crystal & symmetry & case & theory & remark & result & experiment \\
\hline
Sn$_{7}$GeSi$_{4}$C$_{4}$ & Cm & - & r²SCAN & - & average DOS within approximately ±0.4 eV of the Fermi level 0.311 states/eV per atom; energy of mixing ΔE$_{mix}$ (reference states: Ge$_{2}$SiC and Sn$_{2}$SiC, both in space group Pmn21) 0.242 meV/atom & - \\
InMn$_{3}$C & Pm-3m & - & r²SCAN & doubtful & bulk modulus B 132 GPa & - \\
MoW$_{2}$Si$_{6}$ & C2/m & - & PBEsol & doubtful & average DOS within approximately ±0.2 eV of the Fermi level 0.088 states/eV per atom & - \\
ordered Cd$_{0.5}$Hg$_{0.5}$Se & P3m1 & - & revPBE & doubtful: the gap is so narrow that the bands may be crossed or inverted & theoretical direct gap E$_{g}$,dir 0.081 eV & - \\
W$_{2}$B(101) slab & I4/mcm & 5.4 Å thick film & PBE & - & E$_{surf}$ 3.36 J/m2 & - \\
PdPt3 & Pm-3m & (111) surface, 11.4 Å film & PBEsol & - & vacuum work function 5.72 eV & - \\
NbP(110) slab & I4$_{1}$md & 8.2 Å thick film & MACE-MPA-0 (machine-learned potential) & - & E$_{surf}$ 1.85 J/m2 & - \\
MoPt2-type Pt$_{2}$V(010) slab & - & 3.8 Å thick film & PBE & - & vacuum work function 5.22 eV & - \\
ordered Hf$_{0.25}$Ti$_{0.75}$(100) slab & Imm2 & 9.0 Å thick film & r²SCAN & - & average DOS within approximately ±0.2 eV of the Fermi level 0.818 states/eV per atom & - \\
ordered InSb$_{0.5}$As$_{0.5}$(100) slab & P-4m2 & 20.4 Å thick film & PBEsol0 & - & theoretical E$_{g}$ 1.12 eV & InSb0.5As0.5 (alloy, zinc blende, F-43m): band gap = 0.11 eV (film, 5 K, magneto-infrared transmission) \\
WC & Cmcm & (001) surface, 4.5 Å film & PBE & - & theoretical E$_{g}$ 0.00 eV & bulk WC (P-6m2): band gap = 0 eV (a metal, no gap) \\
In$_{6}$SbAs$_{2}$P$_{3}$ & P31m & - & PBE & - & isotropic shear modulus μ (Hill approximation) 25.39 GPa; VRH Young's modulus 65.20 GPa; maximum zone-centre vibrational frequency of the computational cell 292.1 cm-1; energy of mixing ΔE$_{mix}$ (reference states: In$_{2}$AsP and In$_{2}$SbP, both in space group P3m1) -0.440 meV/atom; Hill-averaged Poisson ratio 0.284; empirical-model Hv 3.833 GPa & - \\
Au$_{2}$S$_{3}$(010) slab & Fdd2 & 3.5 Å thick film & PBE+D4 & doubtful: it includes the strain energy of another functional's geometry & E$_{surf}$ 0.45 J/m2 & - \\
TlCr$_{2}$ & I4/mmm & - & r²SCAN & - & formation energy per atom 0.79 eV atom⁻¹ & - \\
NbTaLi$_{2}$O$_{6}$(11-20) slab & R-3 & 10.4 Å thick film & PBE & doubtful: the cells may differ in a second way, such as a distortion that only some of them made, so their differences needn't come from the stated change & E$_{surf}$ 0.83 J/m2 & - \\
6R-TaS$_{2}$ & - & isolated sheet, 2 monolayers & r2SCAN+D3(BJ)-ATM+SOC & doubtful & vacuum work function 5.13 eV & TaS2 (P63/mmc): work function = 5.6 eV \\